Calculated properties

orthorhombic ordered W0.75Mo0.25S2 (Imm2), -1% biaxial strain in the (010) plane; DFT (r2SCAN) (remark: doubtful); average electron effective mass: 0.51 m_0
K3InCl6 (Fm-3m), at 1.5 GPa; DFT (r2SCAN); average electron effective mass: 0.51 m_0
rhombohedral ordered GaP0.2As0.8 (R3m), +0.5% biaxial strain in the (0001) plane; DFT (r2SCAN); average electron effective mass: 0.07 m_0
tetragonal ordered Sc0.5In0.5N (P4/mmm), +0.75% uniaxial strain along [001]; DFT-PBE; average electron effective mass: 0.09 m_0
Ba3SrTa2O9 (P-3m1), +1.6% biaxial strain in the (11-20) plane, other dimensions held; DFT-PBEsol; average electron effective mass: 0.74 m_0
tetragonal strontium hafnium zirconium oxide (Sr3HfZr2O9) (P4/mmm), +1% uniaxial strain along [001]; rev-vdW-DF2; average electron effective mass: 0.49 m_0
ilmenite-type CdSnO3, +1.5% biaxial strain in the (11-20) plane; DFT-PBEsol; average electron effective mass: 0.16 m_0
orthorhombic barium aluminum hafnium oxide (BaAl2HfO6) (Imm2); DFT-PBE; average electron effective mass: 1.58 m_0
tetragonal ordered Hf0.5Ti0.5O2 (P-4m2); DFT-PBEsol (remark: doubtful); average electron effective mass: 1.02 m_0
Hf2ZrSiO8 (I-4m2); RPBE; average electron effective mass: 0.64 m_0
GeHf2O6 (C222), +2% biaxial strain in the (100) plane, other dimensions held; PW91; average electron effective mass: 0.71 m_0
monoclinic CaBaHfZrO6 (Pm), +2% uniaxial strain along [100]; DFT-PBEsol; average electron effective mass: 0.68 m_0
tetragonal BeCdSi2P4 (I-4); DFT-PBE; average electron effective mass: 0.35 m_0
ordered WS1.5Se0.5, ultrathin sheet; DFT (r2SCAN); average electron effective mass: 0.31 m_0
Bi3SbTe6, sheet; DFT-PBEsol; average electron effective mass: 0.09 m_0
Cd4SSe3 (Cm), +3% uniaxial strain along [010]; RPBE; average electron effective mass: 0.09 m_0
trigonal ordered In0.5Ga0.5P (P3m1), -0.75% biaxial strain in the (10-10) plane; DFT-PBE; average electron effective mass: 0.07 m_0 [expt.: In0.5Ga0.5P (alloy, F-43m): electron mass 0.092 m_e (film, optically detected cyclotron resonance)]
lonsdaleite (C) (P63/mmc), at 2 GPa; rSCAN; average electron effective mass: 0.37 m_0 [expt.: C (diamond, Fd-3m) at ambient pressure: electron mass 0.386 m_e (single crystal, conductivity, time-resolved cyclotron resonance)]
trigonal In3Al3PAs5 (P3m1), -1.5% biaxial strain in the (0001) plane; DFT (LDA); average electron effective mass: 0.06 m_0
SrPbTi2O6 (P4/mmm), +1.5% biaxial strain in the (001) plane, other dimensions held; revTPSS (remark: doubtful: the result may have an error that comes from the set-up or the analysis); average electron effective mass: 0.65 m_0
In3AlO6 (R3); DFT-PBEsol; average electron effective mass: 0.18 m_0
rhombohedral silver tantalum oxide (AgTaO3) (R-3c); vdW-DF; average electron effective mass: 0.45 m_0
hexagonal scandium bismuth aluminum oxide (ScBi2AlO6) (P-6m2); DFT (r2SCAN); average electron effective mass: 0.32 m_0
iridarsenite (IrAs2) (P21/c); WC; average electron effective mass: 1.29 m_0
monoclinic cadmium mercury telluride (CdHg2Te3) (C2), +0.75% uniaxial strain along [100]; PBE+D4; average electron effective mass: 0.35 m_0
tetragonal magnesium tin zinc oxide (MgSnZn2O4) (P-42m), +1.6% uniaxial strain along [001], other dimensions held; DFT-PBE (remark: doubtful); average electron effective mass: 0.53 m_0
tetragonal lead hafnium titanium oxide (Pb2HfTiO6) (P4/mmm); TPSS; average electron effective mass: 0.78 m_0
trigonal ordered Mg0.25Zn0.75O (P3m1), -1.2% biaxial strain in the (0001) plane; PBE+D3(BJ); average electron effective mass: 0.22 m_0
monoclinic ordered W0.5Mo0.5O3 (Pm), +2% biaxial strain in the (001) plane; rev-vdW-DF2 (remark: doubtful); average electron effective mass: 1.01 m_0
monoclinic YGa2BN4 (Pm); DFT-PBE; average electron effective mass: 0.23 m_0
WMo2S6 (Cm), -1.5% biaxial strain in the (001) plane; vdW-DF2 (remark: doubtful); average electron effective mass: 0.56 m_0
orthorhombic tantalum oxide (Ta2O5) (Pmm2), -0.5% uniaxial strain along [001]; DFT-PBEsol; average electron effective mass: 0.56 m_0